Calculated properties

DFT (LDA) predicts that orthorhombic ordered Si₀.₅Ge₀.₅ (Ama2, orthorhombic) (+4.5% shear strain between [001] and [010]) (remark: doubtful: the gap is so narrow that the bands may be crossed or inverted) has a calculated energy gap of 0.14 eV. When Si0.5Ge0.5 (alloy, amorphous) is measured, the optical gap is 1.45 eV (film, hydrogenated a-Si,Ge:H, about 50 at.% Ge, glow discharge, Tauc plot).
DFT-PBE gives orthorhombic Ag-Ni-Sn compound Ag₅NiSn₂ (Pmm2, orthorhombic) (+6.75% shear strain between [001] and [010]) a calculated energy gap of 0.00 eV.
GW (G0W0@PBE) gives α-PbO (P4/nmm, tetragonal) a calculated energy gap of 1.83 eV. As measured, it has a band gap of 1.9 eV (tetragonal, indirect).
SCAN gives orthorhombic Nb-Mo compound NbMo (Cmmm, orthorhombic) (+1.8% shear strain between [010] and [001]) a calculated energy gap of 0.00 eV.
DFT (LDA) predicts that LaYAl2O6 (I-42m) (at 12 GPa) has a calculated energy gap of 3.51 eV.
DFT (LDA) predicts that trigonal V₂ZrSSe₅ (P3m1, trigonal) (-1.2% biaxial strain in the (0001) plane) has a calculated energy gap of 0.00 eV.
PBE0 predicts that tetragonal lead titanium oxide PbTiO₃ (I4/mcm, tetragonal) has a calculated energy gap of 3.64 eV.
GW (G0W0@PBE) predicts that rhombohedral sodium niobium oxide NaNbO₃ (R3m, rhombohedral) (+3.6% biaxial strain in the (11-20) plane) has a calculated energy gap of 4.05 eV. Experiment gives unstrained NaNbO3 (Pbcm) a band gap of 3.4 eV (approximate typical value).
DFT-r2SCAN predicts that tetragonal barium strontium titanium oxide BaSrTi₂O₆ (P4/mmm, tetragonal) (at 3 GPa) has a calculated energy gap of 2.31 eV. In the lab, Ba0.5Sr0.5TiO3 (alloy, Pm-3m) shows an optical gap of 3.96 eV (film).
DFT-r2SCAN gives B11 TiAg (P4/nmm) (at 6 GPa) a calculated energy gap of 0.00 eV.
optB88-vdW gives trigonal PbSiP₂ (P3m1, trigonal) (at 4 GPa) a calculated energy gap of 0.00 eV.
DFT (LDA) predicts that orthorhombic tungsten molybdenum silicide W₂MoSi₆ (C222, orthorhombic) (+2% biaxial strain in the (001) plane) has a calculated energy gap of 0.00 eV.
DFT (LDA) gives monoclinic Sn₅Cu₆ (+2% biaxial strain in the (001) plane, other dimensions held) a calculated energy gap of 0.00 eV. In experiments on unstrained Sn5Cu6 (C2/c), the band gap is 0 eV (metallic, no gap).
DFT-PBEsol gives tetragonal barium lead tin oxide BaPbSn₂O₆ (P4/mmm, tetragonal) a calculated energy gap of 1.12 eV.
DFT-PBE predicts that Cs2BiPb3 (R-3m) has a calculated energy gap of 0.00 eV.
HSEsol gives triclinic ordered Sb₂Se₁.₅Te₁.₅ (P-1, triclinic) (+2% biaxial strain in the (001) plane) (remark: doubtful: the step to a band edge, which was taken from another method's bands, may not hold here) a calculated energy gap of 0.00 eV. In experiments on unstrained Sb2Se1.5Te1.5 (alloy), the optical gap is 0.09 eV (optical properties).
r2SCAN+D3(BJ) predicts that NaCl-type BaSe (at 0.5 GPa) has a calculated energy gap of 2.28 eV. Experiment gives BaSe (NaCl type, Fm-3m) at ambient pressure a band gap of 3.42 eV (single crystal, 2 K, indirect, X conduction band to Γ valence band).
LDA (VWN) predicts that hexagonal MoSSe (P-6m2, hexagonal) (P-6m2 order with 5% unlike pairs) has a calculated energy gap of 0.34 eV. In experiments on MoSSe (P3m1), the optical gap is 1.68 eV (film, 1 layer, photoluminescence).
MS2 gives tetragonal potassium lanthanum hafnium oxide KLaHf₂O₆ (P4/mmm, tetragonal) a calculated energy gap of 3.70 eV.
DFT-PBE predicts that AuNiSn2 (P-3m1) (on the lattice of PdNiSn2) has a calculated energy gap of 0.00 eV.
HSEsol gives trigonal Bi₂Ag₃SbS₆ (P-3m1, trigonal) (at 1.5 GPa) a calculated energy gap of 0.67 eV.
PBE+D3(BJ) gives monoclinic Bi₂Sb₂S₃Te₃ (Cm, monoclinic) (-1% biaxial strain in the (010) plane) a calculated energy gap of 0.40 eV.
DFT-PBEsol predicts that rhombohedral W₂Si₃C₅ (R3m, rhombohedral) (+2% uniaxial strain along [0001]) has a calculated energy gap of 0.00 eV.
DFT-r2SCAN gives GaAs (R-3m) (on the lattice of GaP) a calculated energy gap of 0.40 eV. As measured, unstrained GaAs (cubic, F-43m) has a band gap of 1.35 eV.
DFT (LDA) predicts that orthorhombic VCuSSe (Pmm2, orthorhombic) (+1% biaxial strain in the (001) plane, other dimensions held) has a calculated energy gap of 0.00 eV.
DFT-r2SCAN predicts that tetragonal ordered Hf₀.₅Ti₀.₅O₂ (P-4m2, tetragonal) has a calculated energy gap of 2.82 eV. Experimentally, Hf0.5Ti0.5O2 (orthorhombic, Pbcn) has an optical gap of 3.42 eV (film, annealed, indirect allowed transition, XPS Hf:Ti 0.38:0.62, optical absorption).
DFT-HSE06 predicts that monoclinic HfGe₃O₈ (C2/m, monoclinic) has a calculated energy gap of 3.85 eV.
HSE06@PBE predicts that rock-salt SnSe (Fm-3m, cubic) has a calculated energy gap of 0.00 eV. In the lab, SnSe (orthorhombic layered, Pnma) shows a band gap of 0.98 eV (80 K, optical absorption).
DFT-PBEsol gives rhombohedral Mg₂GeSiO₆ (R3, rhombohedral) (-3.6% biaxial strain in the (0001) plane) a calculated energy gap of 5.27 eV.
DFT-PBE predicts that tetragonal lead calcium copper selenide PbCaCu₂Se₄ (P4/mmm, tetragonal) has a calculated energy gap of 0.00 eV.
TPSS gives hexagonal ordered Ta₀.₅Nb₀.₅Te₂ (P-6m2, hexagonal) (at 4 GPa) a calculated energy gap of 0.00 eV.
HSE06@PBE predicts that cubic ordered Mg₀.₇₅Zn₀.₂₅O (Pm-3m, cubic) (-1.5% uniaxial strain along [111]) has a calculated energy gap of 4.05 eV.